[r2SCAN] Ba4Pd4Te3Se (Imm2): volume = 28.5 Å³/atom
[WC] HgBi2F8 (C2/m) (remark: doubtful: it relaxed to a cell whose proportions differ from the given one's by over 8%): mean electron effective mass = 1.63 m_e
[PBEsol] lithium tantalum niobium oxide Li2TaNbO6 (R3): transverse speed of sound in a polycrystal = 3.616 km/s, elastic Debye temperature = 544.8 K
[PBEsol] Co2Ni2GeSi (P4mm): formation energy = -0.31 eV/atom
[LDA] NbV2S6 (R-3) (remark: doubtful: it includes the strain energy of another functional's geometry): formation energy = -1.05 eV/atom
[HSE06] lead tin selenide PbSn5Se6 (C2/m), under +2.4% shear between [001] and [010]: energy relative to the unstrained cell = 1.655 meV/atom, shear stress = 0.804 GPa
[PET-OMat-S (machine-learned potential)] Sr-Ir-In compound SrIr2In2 (I4/mmm): shear modulus (Hill average) = 24.44 GPa, Young's modulus (Hill average) = 67.57 GPa, elastic constant C11 = 135.1 GPa, elastic constant C12 = 53.22 GPa, elastic constant C13 = 88.18 GPa, elastic constant C33 = 152.5 GPa
[r2SCAN] B19 TiAu (Pmma): longest distance from Ti to its first shell of neighbours = 2.961 Å
[LDA] MgZn3Se2Te2 (Cm): volume = 26.1 Å³/atom
[rev-vdW-DF2] Ag-In compound Ag2In3 (P-3m1): lowest optical phonon at the zone centre (negative if imaginary) = 43.75 cm⁻¹
[PBEsol+DMFT] V-Au compound VAu5 (P2/m), +0.75% biaxial strain parallel to (001): largest lasting moment of a d shell in the paramagnet = 3.155 μB, largest instantaneous moment of a d shell = 3.353 μB
[rMS-RPBEl] BeO2 (Pa-3), +2% biaxial strain in the (001) plane: volume = 6.9 Å³/atom
[HSE06] FeCuN (P4/nmm), at 12 GPa: density of states within about 0.2 eV of the Fermi level = 0.256 states/eV per atom, spin polarisation near the Fermi level = -17.59 %, largest spin moment on one atom = 3.699 μB
[HSEsol] Ti-Sn compound Ti3Sn (Pm-3m), +1% [111] uniaxial strain, lateral dimensions fixed: calculated band gap = 0.00 eV
[HSE06] lithium silver iridium chloride Li2AgIrCl6 (P-3m1) (remark: without LO-TO splitting): highest zone-center phonon frequency = 360 cm-1
[r2SCAN] orthorhombic BeSiN2, P = 2.5 GPa: lattice constant a = 4.954 Å, lattice constant b = 5.721 Å, lattice constant c = 4.657 Å, density = 3.277 g/cm³, mean distance to the nearest neighbour = 1.737 Å, shortest distance from Be to its first shell of neighbours = 1.753 Å; vs experiment: BeSiN2 (Pna21): a = 4.977, b = 5.747, c = 4.674 Å (diffraction, on the paper's own axes); BeSiN2 (Pna21) at ambient pressure: density 3.24 g/cm³ (298 K, X-ray)